DFT results

Formula, Space group, Case, measured, Theory, Average volume per atom [Å³/atom]
ordered HgS0.5Se0.5, Pmm2, -, -, r²SCAN, 27.8
Al3NiIr2Ti3, P-62m, biaxially strained by +1.5% in the (0001) plane, -, DFT-LDA, 14.4
Zr2YN3, I4/mmm, -, -, r²SCAN, 12.8
Ti2ZrLuP2, I4mm, -, -, HSE, 17.0
SbO2F, Cc, -, -, r2SCAN+D3(BJ), 12.3
beta-Si3N4, -, uniaxially strained by -1.5% along [11-20], "unstrained Si3N4 (P63/m): volume 10.39 Å³/atom (150 K, diffraction)", MACE-MPA-0 (machine-learned potential), 10.5
LaCoH6, R-3m, -, -, GAM, 8.9
quaternary Heusler MnCoNiSn, F-43m, -, -, MS-PBEl, 13.7
Al2BaSe2Te2, Cccm, -, -, r2SCAN+D3(BJ)-ATM, 32.3
Mg4Se3O, P-43m, -, -, HSE, 21.7
ordered SrTe0.25Se0.75, P4/mmm, -, -, r2SCAN+D3(BJ), 32.1
Zn4VTi, P4/mmm, -, -, HSE, 14.4
Na2ZnO2, I4/mmm, -, -, GGA-PBEsol, 14.3
La2MgSiO6, R-3, -, -, GGA-PBEsol, 10.9
NbTa5N6, P-62m, -, -, HSE, 10.5
Sn4Pb, I4/m, -, -, GGA-PBEsol, 27.2
Sc3As2S, Immm, biaxially strained by -2% in the (100) plane, -, GGA-PBEsol, 18.4
Al8P4As3Sb, P3m1, -, -, GFN1-xTB (tight binding), 21.9
dehydroxylated pyrophyllite (Al2Si4O11), P-1, -, volume 13.02 Å³/atom (diffraction), HSE06+D3(BJ), 12.7
Ag2Pt3Pd3, C2/m, -, -, r2SCAN+D3(BJ)-ATM, 15.4
Pb4As2ClBr, P2/m, -, -, r2SCAN+rVV10+SOC, 29.4
WAg2Ni, Pmmm, -, -, GGA-PBEsol, 14.7
SnAu2MgSr, I-4m2, -, -, r²SCAN, 24.2
ordered Ga0.5Al0.5Te, P-6m2, -, -, rVV10, 32.0